Calculated properties

vanadium(III) oxide hydroxide (VO(OH)) (No. 31)
functional: r²SCAN+rVV10
calculated E_gap: 0.00 eV

K3SeS2 (No. 189), start: HSE06
functional: GW (G₀W₀@HSE06)
calculated E_gap: 3.59 eV

KPt2Se3 (R-3m)
functional: HSE06 hybrid DFT
calculated E_gap: 1.50 eV

Cs2RhF5 (No. 123)
functional: r²SCAN+rVV10
calculated E_gap: 0.74 eV

TlCuZnS2 (I-4m2)
functional: HSE06 hybrid DFT
calculated E_gap: 1.83 eV

NaMnFeF7 (No. 74)
functional: r²SCAN+U
calculated E_gap: 2.14 eV

SrMg4SiSb2 (No. 166)
functional: r2SCAN meta-GGA
calculated E_gap: 0.83 eV

tetragonal CsAgCl2
functional: DD-r²SCANH with spin-orbit coupling
calculated E_gap: 5.44 eV
measured: CsAgCl2 (Cmcm): optical gap = 4.17 eV (powder, UV-vis spectrum)

PbFCl-type bismuthyl bromide
functional: HSE06 hybrid DFT
calculated E_gap: 3.08 eV
measured: band gap = 2.8 eV

L-antimony(III) oxide fluoride
functional: HSE06 hybrid DFT
calculated E_gap: 4.27 eV

Tl2MnTe2 (No. 72)
functional: r²SCAN+rVV10
calculated E_gap: 1.25 eV

CaY3Se3 (No. 221)
functional: r2SCAN meta-GGA
calculated E_gap: 0.00 eV